compound & space group & theory & remark & result & expt. \\
\hline
ScHBr & R-3m & r2SCAN+rVV10 & - & net magnetization 0.00 μB/atom & - \\
Mg$_2$PBr & R-3m & r2SCAN & - & volume 23.2 Å^3/atom & - \\
Li5OBr3 & Immm & an optimally tuned hybrid (PBE-based, with a spin-orbit correction) & - & calculated energy difference ΔE$_g$ between the smallest direct and fundamental band gaps using the optimally tuned (OT) hybrid 0.00 eV & - \\
IrPtBa$_2$N$_2$ & Pmmm & phonons alone in PBEsol, at 300 K & - & 300 K mean free path of conduction electrons 34.1 nm & - \\
Hg$_3$Sb$_2$F$_{12}$ & C2 & r2SCAN+D4 & - & net magnetization 0.00 μB/atom & - \\
TiYGe & P4/nmm & r2SCAN & - & planar-surface α$_s$ 53 %; localized surface plasmon resonance quality factor −ε$_1$/ε$_2$ at 555 nm 0.00; R(555 nm) 47 %; visible light transmission (VLT) at 10 nm film thickness 26 %; reflectance difference between polarizations at 555 nm 5 points & - \\
Zn$_2$Li$_2$Ge & I4$_1$/amd & PBE & - & mass density 4.32 g/cm^3; ΔE vs. competing phases 69 meV atom⁻¹; cohesive energy E$_c$ 2.04 eV/atom; D(E$_F$) 0.23 per eV per atom & - \\
TaBiSr$_2$O$_6$ & P2$_1$/c & r2SCAN & - & volume 14.7 Å^3/atom & - \\
HfSiTe & P4/nmm & PBEsol & - & volume 21.1 Å^3/atom & volume = 21.84 Å³/atom (diffraction) \\
body-centered cubic Nb & - & r2SCAN & - & shear modulus μ 21.7 GPa; Young modulus 62.4 GPa & shear modulus = 37.3 GPa (293 K), Young's modulus = 105 GPa (293 K, isotropic aggregate) \\
SnY$_2$Te$_5$Se$_2$ & Cmcm & r2SCAN+rVV10, for the best-conducting or the mean polarisation & above a zero of ε1 at 3.58 eV that is too damped to count & first plasmon energy E$_p$ (best-conducting or mean polarisation) 16.75 eV & - \\
SrBe2N2 & I4/mcm & r2SCAN+rVV10 & - & volume 11.7 Å^3/atom & volume = 11.93 Å³/atom (diffraction) \\
Zr$_2$CeO$_6$ & Pca2$_1$ & a switching path (energies and Berry phases in r2SCAN) & - & theoretical polarization switching field 10.3 MV/cm & - \\
Ag2Hg7P8Br6 & C2/m & r2SCAN & - & net magnetization 0.00 μB/atom & - \\
Ru$_2$MoTiAs$_2$ & P-4m2 & r2SCAN & - & formation energy -0.51 eV/atom & - \\
brucite (MgO$_2$H$_2$) & - & r2SCAN+rVV10 & - & net magnetization 0.00 μB/atom & - \\